DFT results

Calculations on the (11-20) surface of Sn2Ge3Se2Te3 in R3m (8.3 Å film) with SCAN yield an ionization energy of 4.86 eV. With SG4, we obtain for the (110) surface of Zr2InAl in Pmmm (7.5 Å film) a work function of 4.02 eV. Calculations on TiSr6O8 in #225 with rigid-ion Morse (force field) yield a longitudinal speed of sound in a polycrystal of 5.429 km/s, a transverse speed of sound in a polycrystal of 3.117 km/s and an elastic Debye temperature of 399.1 K. Calculations on SbS2 in C2/m with evGW0@PBEsol yield a calculated smallest direct gap of 1.292 eV. With r2SCAN meta-GGA, we obtain for a neutral Pd vacancy in PdAu7 in Fm-3m (32-atom cell, Pd-rich) a formation energy of 0.98 eV. Calculations on the (110) AlGa4Co5 surface in #123 (6.0 Å slab) with r2SCAN meta-GGA (remark: doubtful: it includes the strain energy of another functional's geometry) yield a surface energy of 1.85 J/m2. Calculations on Sb(Te) (10-fold site) in La2STe2 in #36 (substitution level 1/12) with HSE06 hybrid DFT yield a calculated widest gap near the Fermi level of 0.968 eV, a calculated gap between filled and empty levels of 0.968 eV, a net spin moment of the cell of 1 μB and a largest spin moment on one atom of 0.461 μB. With AK13, we obtain for C substituting for O (6-fold site) in KNbO3 in Amm2 (1 in 18) (remark: doubtful: differences from other cells or methods may come from unequal k-meshes, smearings or other settings) a largest spin moment on one atom of 0.794 μB. With vdW-DF2, we obtain for neutral O(i) in WTiCrN3 in #156 (pure-element reservoirs, 24-atom supercell) (remark: doubtful: it includes the strain energy of another functional's geometry) a formation energy of 4.07 eV. Calculations on the (010) Al2In2AsSb3 surface in #1 (6.6 Å slab) with HSE12s yield a calculated band gap of 0.60 eV. Calculations on neutral Y(Zr) in TaZr3Y3N8 in #166 (pure-element reservoirs, 30-atom supercell) with optB88-vdW (remark: doubtful: it includes the strain energy of another functional's geometry) yield a formation energy of 0.49 eV. Calculations on the (11-20) Al2In3Sb5 surface in #160 (4.5 Å slab) with WC (remark: doubtful: it includes the strain energy of another functional's geometry) yield a surface energy of 0.44 J/m2. Calculations on Y(Sr) in ZnAg4Sr in #156 (substitution level 1/9) with MS0 (remark: doubtful: it includes the strain energy of another functional's geometry) yield a substitution energy of 0.09 eV. With r2SCAN+SOC, we obtain for Ca4Ag3AuPb8 in I-42m (remark: doubtful: it includes the strain energy of another functional's geometry) a formation energy of -0.37 eV/atom. Calculations on Mo substituting for Si in Hf3Si2 in P4/mbm (1 in 12) with HISS yield a density of states within about 0.4 eV of the Fermi level of 0.430 states/eV per atom. Calculations on the (100) Cu8Ge surface in #139 (3.8 Å slab) with DFT-LDA (remark: doubtful) yield a density of states within about 0.2 eV of the Fermi level of 0.379 states/eV per atom. Calculations on the (100) NiPt2Fe surface in #119 (7.4 Å slab) with HSE06 hybrid DFT yield a density of states within about 0.2 eV of the Fermi level of 0.360 states/eV per atom, a spin polarisation near the Fermi level of -25.59 % and a largest spin moment on one atom of 3.659 μB. With r2SCAN+D3(BJ), we obtain for Sb2SSe2 in #166 (remark: doubtful: the gap is so narrow that the bands may be crossed or inverted) a calculated band gap of 0.12 eV. In experiments on Sb2SSe2 (alloy, Pnma), the band gap is 1.25 eV (nanostructure, optical absorption). Calculations on Al4Ni3Pt in #139 with DFT (PBEsol) yield a formation energy of -0.74 eV/atom. Calculations on Co(Zn) in ZnO (substitution level 1/24) with DFT (PBEsol) yield a substitution energy of 1.97 eV. Calculations on ScAsS4 in P-1 with rev-vdW-DF2 yield a mean electron effective mass of 0.80 m_e. With r2SCAN meta-GGA, we obtain for CoLa2CaO6 in #148 a density of states within about 0.4 eV of the Fermi level of 0.331 states/eV per atom, a spin polarisation near the Fermi level of -98.13 % and a largest spin moment on one atom of 0.797 μB. With DFT-LDA, we obtain for the (100) SiS2 surface in #33 (11.7 Å slab) a calculated smallest direct gap of 1.430 eV. Calculations on CsK2HSe2O8 in Cm with HSE06 hybrid DFT yield a volume of 18.0 Å³/atom. Calculations on the (100) surface of TiAgAl2 in I-4m2 (5.8 Å film) with DFT (PBEsol) yield a density of states within about 0.2 eV of the Fermi level of 0.994 states/eV per atom. Calculations on Pt3Cs2S4 in #69 with DD-RSH-CAM yield a calculated band gap of 3.28 eV. Calculations on neutral v(O) (site 3 of 3) in AgV2O6 in #2 (supercell size: 36 atoms) with PBEsol+SOC (remark: doubtful) yield a net spin moment of the cell of 1.983 μB, a largest spin moment on one atom of 0.311 μB and a largest orbital moment on one atom, in size of 0.040 μB. With HSEsol, we obtain for the (001) ZrHg3Se2Br6 surface in #14 (20.3 Å slab) an electron affinity of 4.44 eV. Calculations on a sheet of Sn2TeS6 in P-31m (2 layers) with HSE06+D3 yield a calculated smallest direct gap of 2.309 eV. With vdW-DF3-opt2, we obtain for Ga(Ge) in Mo2GeSi3 in #99 (substitution level 1/4) a density of states within about 0.4 eV of the Fermi level of 0.227 states/eV per atom. Calculations on neutral V(Zn) in ZnBa2S3 in #62 (pure-element reservoirs, 48-atom supercell) with DFT (PBEsol) yield a formation energy of 3.89 eV. With PET-OMat-S (machine-learned potential), we obtain for the (110) surface of Pd2Au6Al in C2/m (11.6 Å film) a surface energy of 1.04 J/m2.